* SrRhCuGe2 in I-4m2, no. 119: r2SCAN meta-GGA occupation n_4d per Rh atom 8.5, centre of gravity of the occupied Rh 4d states with respect to the Fermi energy -2.64 eV, occupation n_3d per Cu atom 9.7, centre of gravity of the occupied Cu 3d states with respect to the Fermi energy -3.43 eV, occupation n_4s per Ge atom 1.5, centre of gravity of the occupied Ge 4s states with respect to the Fermi energy -8.91 eV
* Sc3Pt4In in Pmma, no. 51: r2SCAN meta-GGA closest Sc–Pt contact distance 2.77 Å, closest Pt–In contact distance 2.87 Å
* PbO in Pmn21: r²SCAN+rVV10 Pugh's ductility index (B/G) 2.24, P-wave velocity V_P 2.10 km/s, transverse elastic wave velocity v_t 1.11 km/s, average elastic wave velocity v_m 1.24 km/s, Debye characteristic temperature 139 K, minimal lattice thermal conductivity (k_min) 0.34 W/(m K)
* SnGe2F6 in C2/c, no. 15: HSE06 hybrid DFT calculated minimum direct band gap 4.76 eV, calculated band gap with SOC 4.58 eV, calculated smallest direct gap including spin–orbit coupling (SOC) 4.74 eV
* Ba4Pd3Ag in Pmm2: r2SCAN meta-GGA (remark: metallic, and in good metals electrons carry most of the heat) Pugh's ductility index (B/G) 2.23, P-wave velocity V_P 2.77 km/s, transverse elastic wave velocity v_t 1.47 km/s, average elastic wave velocity v_m 1.64 km/s, Debye characteristic temperature 154 K, minimal lattice thermal conductivity (k_min) 0.32 W/(m K)
* NaInMo2O8 in P-1, no. 2: r2SCAN meta-GGA atomic volume 15.7 Å³ per atom; vs expt.: volume 15.82 Å³/atom (diffraction)
* Rb4HfO4 in P-1, no. 2: r2SCAN meta-GGA C11 57.3 GPa, C12 21.5 GPa, C13 24.7 GPa, C22 56.5 GPa, C23 28.1 GPa, C33 48.0 GPa
* CsRbGeBr4 in I4mm, no. 107: r²SCAN+rVV10 ab-plane hole mass 0.11 m_e
* Ca2Pt4CuSi3 in P-4m2: r2SCAN meta-GGA plasma frequency 4.66 eV, r.m.s. Fermi speed 5.29 ×10⁵ m/s, electrical resistivity times electron MFP 12.4 ×10⁻¹⁶ Ω m², smallest principal plasma frequency 3.47 eV, largest intraband plasma frequency 5.16 eV, ρ_0λ along the best axis 10.1 ×10⁻¹⁶ Ω m²
* Li8CeS6 in R-3, no. 148: r²SCAN with spin–orbit coupling r2SCAN+SOC band gap 1.43 eV
* MoPd3Pt3 in P6_3/m, no. 176: r2SCAN meta-GGA ε′(633 nm) -14, imaginary part of the relative permittivity at 633 nm 36
* RbTlCr2O8 in P-3, no. 147: r2SCAN meta-GGA calculated smallest direct gap including spin–orbit coupling (SOC) 2.59 eV
* Cr5Te6 in P-31c, no. 163: r2SCAN meta-GGA magnetic moment 1.64 μB per atom
* Ti3NbC2P2 in P3m1: r2SCAN meta-GGA shear modulus μ 140 GPa, modulus of elasticity in tension 342 GPa, Poisson's ratio ν 0.22, D_calc 5.21 g/cm³, bulk modulus B 205 GPa, universal elastic anisotropy index 0.34
* BaZn2As2 in P-3m1, no. 164: r2SCAN meta-GGA E_hull 39 meV atom⁻¹, E_coh 2.94 eV/atom, D_calc 5.76 g/cm³
* ScTiCuZn in F-43m, no. 216: r2SCAN meta-GGA unscreened Drude plasma energy 4.46 eV, lowest plasmon energy 14.00 eV, plasmonic figure of merit −ε′/ε″ at 633 nm 0.40, solar absorptivity of the opaque material 44 %, T_vis of a 10 nm film 49 %, mean imaginary part of the interband dielectric function from 800 to 2500 nm 30